- NiSi2 (Fm-3m), at 4.5 GPa: PET-MAD-S 1.6 (machine-learned potential) (remark: without LO-TO splitting) highest-frequency Γ mode without LO–TO splitting 346 cm-1
- MnI2O6 (P21): r²SCAN max. atomic spin moment ms 4.530 μ_B; vs experiment: ordered moment 4.47 μB (for Mn, 1.6 K, neutron powder diffraction)